Computed values

crystal	symmetry	system	lab value	theory	remark	result
mercury(I) chloride	I4/mmm	-	a = 4.478, c = 10.91 Å (calomel, tetragonal), density 7.15 g/cm³ (calomel, tetragonal)	HSE06+D3	-	lattice parameter c 11.02 Å; ρ 6.797 g cm⁻³; average nearest-neighbor distance 2.425 Å
BaFeSeO6	P312	-	-	DFT-r2SCAN	-	lattice parameter c 5.797 Å; Se-site bond length averaged over the 6 nearest neighbours 1.809 Å
Rb2MoF4Br2	I4/mmm	-	-	DFT-r2SCAN	doubtful: two programs disagree under PBEsol	lattice parameter c 8.985 Å
CsVTeSe2	P-1	-	-	DFT-r2SCAN	doubtful: two programs disagree under PBEsol	lattice parameter c 8.018 Å
H2P2ZrO6	P-3	-	a = 5.418, c = 5.579 Å (α, powder diffraction)	r2SCAN+D3(BJ)	doubtful	lattice parameter c 5.357 Å
2H delafossite YCuO2	-	-0.8% biaxial strain in the (10-10) plane	unstrained YCuO2 (P63/mmc): a = 3.522, c = 11.42 Å (powder)	DFT-r2SCAN	-	lattice parameter c 11.28 Å; ρ 5.037 g cm⁻³; average nearest-neighbor distance 1.923 Å; min. Y–1NN distance 2.271 Å; maximum first-shell Y–neighbour separation r_max 2.282 Å; lattice strain perpendicular to the (10-10) planes 0.677 %
trigonal selenium	P3121	-	a = 4.368, c = 4.958 Å (trigonal chain structure, x-ray diffraction)	r2SCAN+D3(BJ)	doubtful: two programs disagree under rev-vdW-DF2	lattice parameter c 5.021 Å; average nearest-neighbor distance 2.384 Å; min. Se–1NN distance 2.384 Å; maximum first-shell Se–neighbour separation r_max 2.384 Å
W3Li2	I4/mmm	-	-	DFT-r2SCAN	doubtful: two programs disagree under PBEsol	lattice parameter c 16.52 Å
C11b Ti2Pd	-	-3% biaxial strain in the (100) plane	unstrained Ti2Pd (C11b, I4/mmm): a = 3.09, c = 10.084 Å	DFT-r2SCAN	-	lattice parameter c 9.623 Å; ρ 7.245 g cm⁻³; average nearest-neighbor distance 2.706 Å; min. Pd–1NN distance 2.706 Å; maximum first-shell Pd–neighbour separation r_max 2.706 Å; lattice strain perpendicular to the (100) planes 3.064 %
CaHgI2	R-3m	+4.5% biaxial strain in the (11-20) plane	-	DFT-r2SCAN	-	lattice parameter c 31.39 Å; ρ 4.391 g cm⁻³; average nearest-neighbor distance 3.437 Å; min. Ca–1NN distance 3.144 Å; maximum first-shell Ca–neighbour separation r_max 3.195 Å; lattice strain perpendicular to the (11-20) planes -1.321 %
LaAuGa6	P4/mmm	+2% biaxial strain in the (100) plane	-	DFT-r2SCAN	-	lattice parameter c 7.864 Å; ρ 7.854 g cm⁻³; average nearest-neighbor distance 2.658 Å; min. Au–1NN distance 2.621 Å; maximum first-shell Au–neighbour separation r_max 2.673 Å; lattice strain perpendicular to the (100) planes -2.650 %
InMoO4F	C2/m	+3% uniaxial strain along [001]	-	DFT-r2SCAN	doubtful: two programs disagree under PBEsol	lattice parameter c 8.592 Å
HgHBr	P1	-	-	DFT-PBEsol	doubtful	lattice parameter c 11.89 Å
AlB2-type TiB2	P6/mmm	+2.4% biaxial strain in the (10-10) plane	unstrained TiB2 (P6/mmm): a = 3.028, c = 3.228 Å; unstrained TiB2 (hexagonal, P6/mmm): density 4.52 g/cm³	DFT-r2SCAN	-	lattice parameter c 3.299 Å; ρ 4.334 g cm⁻³; average nearest-neighbor distance 1.959 Å; min. B–1NN distance 1.742 Å; maximum first-shell B–neighbour separation r_max 1.773 Å; lattice strain perpendicular to the (10-10) planes -0.561 %
CdHgS2	I-42d	+0.5% biaxial strain in the (100) plane	-	DFT-HSE06	-	lattice parameter c 11.88 Å; ρ 6.069 g cm⁻³; average nearest-neighbor distance 2.555 Å; min. S–1NN distance 2.551 Å; maximum first-shell S–neighbour separation r_max 2.567 Å; lattice strain perpendicular to the (100) planes -0.726 %
magnesium cyanamide	R-3m	-3% uniaxial strain along [11-20]	unstrained MgCN2 (R-3m): a = 3.273, c = 14.128 Å (powder X-ray diffraction)	DFT-r2SCAN	-	lattice parameter c 14.17 Å; ρ 2.520 g cm⁻³; average nearest-neighbor distance 1.459 Å; min. N–1NN distance 1.225 Å; maximum first-shell N–neighbour separation r_max 1.225 Å; average lateral strain 0.561 %
chalcopyrite cadmium silicon arsenide	-	-1% biaxial strain in the (100) plane	unstrained CdSiAs2 (chalcopyrite, I-42d): a = 5.884, c = 10.882 Å (298 K), density 5.12 g/cm³ (from lattice constants)	DFT-HSE06	-	lattice parameter c 10.85 Å; ρ 5.077 g cm⁻³; average nearest-neighbor distance 2.428 Å; min. Cd–1NN distance 2.643 Å; maximum first-shell Cd–neighbour separation r_max 2.645 Å; lattice strain perpendicular to the (100) planes 0.968 %
CaFe2Si2	I4/mmm	-2% uniaxial strain along [100]	unstrained CaFe2Si2 (I4/mmm): c = 10.185 Å (powder X-ray diffraction)	DFT-r2SCAN	-	lattice parameter c 10.55 Å; ρ 4.452 g cm⁻³; average nearest-neighbor distance 2.479 Å; min. Fe–1NN distance 2.352 Å; maximum first-shell Fe–neighbour separation r_max 2.383 Å; average lateral strain 0.725 %
ordered Mg0.25Cd0.25Hg0.5Se	I-42m	+0.8% uniaxial strain along [100]	-	DFT-HSE06	-	lattice parameter c 12.13 Å; ρ 6.202 g cm⁻³; average nearest-neighbor distance 2.616 Å; min. Mg–1NN distance 2.585 Å; maximum first-shell Mg–neighbour separation r_max 2.585 Å; average lateral strain -0.331 %
NaNS3	R-3c	-	-	DFT-PBEsol	doubtful	lattice parameter c 13.86 Å
Ba2MgS2Br2	I4/mmm	-1% biaxial strain in the (100) plane	-	DFT-r2SCAN	-	lattice parameter c 16.54 Å; ρ 4.272 g cm⁻³; average nearest-neighbor distance 2.811 Å; min. Mg–1NN distance 2.458 Å; maximum first-shell Mg–neighbour separation r_max 2.499 Å; lattice strain perpendicular to the (100) planes 0.625 %
RbAsCl3F	P1	-	-	DFT-PBEsol	doubtful	lattice parameter c 7.886 Å
hexagonal molybdenum disilicide	-	-1.2% biaxial strain in the (10-10) plane	unstrained MoSi2 (C40, hexagonal, P6222): density 6.29 g/cm³ (X-ray); unstrained MoSi2 (β, CrSi2 type, P6222): a = 4.596, c = 6.55 Å	DFT-r2SCAN	-	lattice parameter c 6.498 Å; ρ 6.448 g cm⁻³; average nearest-neighbor distance 2.527 Å; min. Si–1NN distance 2.521 Å; maximum first-shell Si–neighbour separation r_max 2.689 Å; lattice strain perpendicular to the (10-10) planes 0.598 %
RuO2	P42/mnm	+0.5% uniaxial strain along [100]	unstrained RuO2 (tetragonal, P42/mnm): a = 4.49, c = 3.11 Å, density 6.97 g/cm³ (relative density)	DFT-r2SCAN	-	lattice parameter c 3.105 Å; ρ 7.083 g cm⁻³; average nearest-neighbor distance 1.935 Å; min. Ru–1NN distance 1.935 Å; maximum first-shell Ru–neighbour separation r_max 1.984 Å; average lateral strain -0.220 %